DFT results

| Crystal | Space group | System | Method | Atomic volume [Å3/atom] | experimental value |
|---|---|---|---|---|---|
| Y2PtPdBi2 | R3m | - | GGA-PBEsol | 24 | - |
| V2NbW2C5 (vanadium niobium tungsten carbide) | R-3m | at 10 GPa | GGA-PBEsol | 10 | - |
| GaAs | P63/mmc | - | PET-MAD-S 1.6 (machine-learned potential) | 19 | GaAs (F-43m): volume 22.59 Å³/atom (diffraction) |
| VZr3SSe7 | P3m1 | - | PBE+D3(BJ) | 23 | - |
| rock-salt InN | Fm-3m | - | GGA-PBEsol | 13 | InN (P63mc): volume 15.39 Å³/atom (diffraction) |
| TaTiNb2Cu4 intermetallic | P4mm | at 8 GPa | GGA-PBEsol | 14 | - |
| Ru2FeSi (ruthenium iron silicide) | Fm-3m | - | SevenNet-l3i5 (machine-learned potential) | 13 | - |
| Sn2Si4CGe5 | Cm | - | GGA-PBE | 22 | - |
| HfWTi2O8 (hafnium tungsten titanium oxide) | Cmm2 | - | GGA-PBE | 11 | - |
| YPtAl intermetallic | P-62m | - | WC | 19 | - |
| Rb2Sn2H5Br | P4/mmm | at 1 GPa | GGA-PBE | 21 | - |
| Hf4SSe6Te | Pm | +1.2% biaxial strain in the (001) plane | PBE+D3(BJ) | 25 | - |